Calculated properties

Crystal; Symmetry; System; Method; Remark; Result; observed
VTl2F4; I4/mmm; -; rMS-RPBEl; -; "average DOS within approximately ±0.2 eV of the Fermi level 0.226 states/eV per atom; spin polarisation of the electronic states near the Fermi level 83.09 %; highest spin magnetic moment among all atomic sites 2.628 μB"; -
MgScCuZn; F-43m; -; r2SCAN meta-GGA; -; "average DOS within approximately ±0.2 eV of the Fermi level 0.503 states/eV per atom; Fermi-surface average of vF 5.675 10⁵ m/s; free-carrier plasma energy averaged over all directions 5.393 eV; (ρλ)_avg over directions 11.03 10⁻¹⁶ Ω m²"; -
Ag3Pd; Pm-3m; -; EAM (force field); -; lowest zone-centre optic mode frequency (negative when imaginary) 117.1 1/cm; -
orthorhombic Ba2Ag6SnPb; Amm2, No. 38; -; SevenNet-0 (machine-learned potential); doubtful: the cell and its end members may not have kept one structure; alloy formation enthalpy from the I4mm parent compounds BaAg3Sn and BaAg3Pb -5.781 meV atom⁻¹; -
orthorhombic InGa2P3; Cmc2_1, No. 36; -; PET-MAD-S 1.6 (machine-learned potential); -; cell volume per atom 21.9 Å^3/atom; -
rhombohedral Al7P2As3Sb2; R3m, No. 160; -; HSE06 hybrid DFT; -; computed Eg 1.00 eV; -
chalcopyrite MgSiP2; -; at 1 GPa; MN15; -; computed minimum direct energy gap 3.142 eV; MgSiP2 (chalcopyrite, I-42d) at ambient pressure: band gap 2.34 eV (UV-vis-NIR transmittance)
Sr2CrWO6 double perovskite; I4/m, No. 87; -; DFT (PBEsol); -; heat of formation -2.61 eV per atom; -
cubic CoAsS; P2_13, No. 198; -; DD-r²SCANH; -; computed minimum direct energy gap 1.845 eV; -
orthorhombic BaSrCo2Ga2Sn4; Amm2, No. 38; -; rMS-RPBEl; -; computed Eg 0.00 eV; -
monoclinic Mg2Ag4Si2SeS7; Pm, No. 6; -; r2SCAN meta-GGA; -; bulk modulus B0 58 GPa; -
tetragonal Ti4GaSi; I422, No. 97; -; DFT (PBEsol); -; bulk resistivity at room temperature 38.9 μΩ-cm; -
orthorhombic Ga2AlN2As; Imm2, No. 44; -; DFT (PBEsol); -; bulk modulus B0 129 GPa; -
monoclinic HfZrS3Se; Pm, No. 6; -; DFT-LDA; -; bulk modulus B0 44 GPa; -
cubic Ta2WNb; F-43m, No. 216; on the lattice of Ta2WMo; HSEsol; -; "average DOS within approximately ±0.2 eV of the Fermi level 0.809 states/eV per atom; Fermi-surface average of vF 7.802 10⁵ m/s"; -
rhombohedral RbBiS2; R3m, No. 160; -; SCAN; -; heat of formation -0.85 eV per atom; -
theta-MnN; -; +1.6% biaxial strain in the (001) plane; PBEsol+DMFT; -; "largest long-lived d-shell local moment in the paramagnetic state 3.761 μB; maximum equal-time d-shell moment 3.928 μB"; -
tetragonal FeGe2; I4/mcm, No. 140; -0.8% uniaxial strain along [001]; r2SCAN meta-GGA; without LO-TO splitting; highest optical phonon frequency at Γ 321 1/cm; -
orthorhombic Ca2SnO4; Cmce, No. 64; -; r2SCAN meta-GGA; -; cell volume per atom 13.5 Å^3/atom; Ca2SnO4 (Pbam): volume 13.02 Å³/atom (diffraction)
rhombohedral Al4P3N; R3m, No. 160; -; rev-vdW-DF2; -; cell volume per atom 18.1 Å^3/atom; -
orthorhombic Ge2Sn5Si; Cmm2, No. 35; +1.5% biaxial strain in the (001) plane; DFT (PBEsol); -; "average DOS within approximately ±0.2 eV of the Fermi level 0.122 states/eV per atom; strain-induced change in total energy 3.304 meV atom⁻¹; mean in-plane stress σ∥ (positive = tensile) 1.109 GPa"; -
orthorhombic Ca2SbF; Pmmn, No. 59; -; DFT (PBEsol); -; cell volume per atom 24.7 Å^3/atom; -
MgNb2Ni3; P4/mmm; +1.6% biaxial strain in the (001) plane, other dimensions held; HSEsol; -; computed Eg 0.00 eV; -
AuRhS2; R-3m; -; HISS; -; lowest zone-centre optic mode frequency (negative when imaginary) 89.41 1/cm; -